DFT results

Compound  Symmetry  Case  Theory  Result  observed
α-Zn3P2  -  uniaxially strained by -0.8% along [100]  SevenNet-l3i5 (machine-learned potential)  mean atomic volume 18.8 Å³/atom  unstrained Zn3P2 (P42/nmc): volume 18.59 Å³/atom (diffraction)
SnSi2O6  C222  -  DFT-LDA  mean atomic volume 15.6 Å³/atom  -
Ni3PtSiGe3  Pm  -0.8% isotropic strain within the (001) plane  MS2  electronic density of states near the Fermi level (within about 0.2 eV) 0.314 states/eV per atom  -
cubic AlLaO3  Pm-3m  uniaxially strained by -1% along [001]  MS2  mean atomic volume 10.7 Å³/atom  unstrained AlLaO3 (Pm-3m): volume 11.11 Å³/atom (diffraction)